DFT (PBEsol) predicts that BaMnRhAs$_2$ (I$\bar{4}$m2, #119) has a theoretical band gap of 0.00 eV.
r2SCAN meta-GGA predicts that La2Ru2Ir2AsP3 (C2) has a theoretical band gap of 0.00 eV.
r²SCAN+D3(BJ)-ATM predicts that HfGeO4 (P4/nbm) has a theoretical band gap of 4.65 eV.
Measurements on bulk Cu2O (cubic, Pn-3m) find a band gap of 2.17 eV (298 K). HSE06 hybrid DFT predicts that a (100)-oriented surface of Cu$_2$O (Cmcm, #63) (11.0 Å film) has a theoretical band gap of 2.26 eV.
HSE06 hybrid DFT predicts that the (100) surface of FePt2Ni6 (C2/m) (7.7 Å film) has a theoretical band gap of 0.00 eV.
MN12-SX predicts that KNbO3 (Pm-3m) has a theoretical band gap of 3.14 eV.
PBEsol+DMFT gives a (100)-oriented surface of Fe$_2$TlSe$_2$ (I4/mmm, #139) (3.6 Å film) a theoretical band gap of 0.00 eV.
DFT-LDA predicts that a (001)-oriented surface of Au$_2$Ag$_3$ (Immm, #71) (14.3 Å film) has a theoretical band gap of 0.00 eV.
HSE06+D3(BJ) gives a sheet of Nb2CSe2 (R-3m) (2 layers) a theoretical band gap of 0.00 eV.
HSE06 hybrid DFT predicts that V$_8$Ru (I4/mmm, #139) has a theoretical band gap of 0.00 eV.
HSE06 hybrid DFT gives a (010)-oriented surface of PbSnSTe (Cm, #8) (6.4 Å film) a theoretical band gap of 0.97 eV.
HSE06 hybrid DFT predicts that a (001)-oriented surface of Ru$_6$Al$_5$P (Immm, #71) (18.8 Å film) has a theoretical band gap of 0.00 eV.
DFT (PBEsol) predicts that Na$_3$Sr$_3$AsPSb (P$\bar{6}$, #174) has a theoretical band gap of 0.85 eV.
optB88-vdW gives MoReS$_3$Se (Cm, #8) a theoretical band gap of 0.00 eV.
r²SCAN+rVV10 gives a (11$\bar{2}$0)-oriented surface of CaAl2Si2-type BaMg$_2$As$_2$ (P$\bar{3}$m1, #164) (13.4 Å film) a theoretical band gap of 1.69 eV.
In the lab, BiInSe3 (alloy, R-3m) shows a band gap of 0.85 eV (film, optical). HSE12s predicts that a (010)-oriented surface of BiInSe$_3$ (Pnma, #62) (4.1 Å film) has a theoretical band gap of 2.47 eV.
r²SCANh gives Sn$_2$O$_3$ (R$\bar{3}$, #148) a theoretical band gap of 3.21 eV.
HSE12s gives a (11$\bar{2}$0)-oriented surface of MgSc$_4$PdCu$_2$ (R$\bar{3}$m, #166) (4.7 Å film) a theoretical band gap of 0.00 eV.
HSE06 hybrid DFT predicts that Cs$_2$CoSeSF (P3m1, #156) has a theoretical band gap of 1.99 eV.
r2SCAN meta-GGA gives a (100)-oriented surface of IrRh (Pmmn, #59) (12.1 Å film) a theoretical band gap of 0.00 eV.
DFT-LDA gives K2MgZrS4 (P2/m) a theoretical band gap of 1.09 eV.
r²SCAN+rVV10 predicts that W2Mo2SeTe7 (Cm) has a theoretical band gap of 0.84 eV.
HISS gives a (010)-oriented surface of ordered Mg$_{0.5}$Zn$_{0.5}$S (Pnma, #62) (3.7 Å film) (remark: doubtful: the cells may differ in a second way, such as a distortion that only some of them made, so their differences needn't come from the stated change) a theoretical band gap of 4.80 eV.
HSE06 hybrid DFT predicts that a (100)-oriented surface of CaMg$_5$Ag$_2$ (Immm, #71) (9.0 Å film) has a theoretical band gap of 0.00 eV.
HSE12s gives VCr8 (I4/mmm) a theoretical band gap of 0.00 eV.
HSE06 hybrid DFT gives Hf$_2$AgCu (P4mm, #99) a theoretical band gap of 0.00 eV.
HSE06 hybrid DFT predicts that a (11$\bar{2}$0)-oriented surface of YHfP$_2$ (R$\bar{3}$m, #166) (5.7 Å film) has a theoretical band gap of 0.00 eV.
r²SCAN+rVV10 gives the (11-20) surface of WMoCrC3 (P3m1) (8.5 Å film) a theoretical band gap of 0.00 eV.
HISS predicts that a (010)-oriented surface of ordered Sc$_{0.6}$Ga$_{0.4}$N (Immm, #71) (8.9 Å film) has a theoretical band gap of 2.60 eV.
r2SCAN meta-GGA predicts that orthorhombic CaVO$_3$ (Pnma, #62) has a theoretical band gap of 0.00 eV.
HSE06 hybrid DFT gives Ni$_{10}$Au$_2$In$_3$Co (Pmmm, #47) a theoretical band gap of 0.00 eV.
HSE06 hybrid DFT predicts that a (11$\bar{2}$0)-oriented surface of ordered Sr$_{0.25}$Ca$_{0.75}$Cu (P3m1, #156) (6.2 Å film) has a theoretical band gap of 0.00 eV.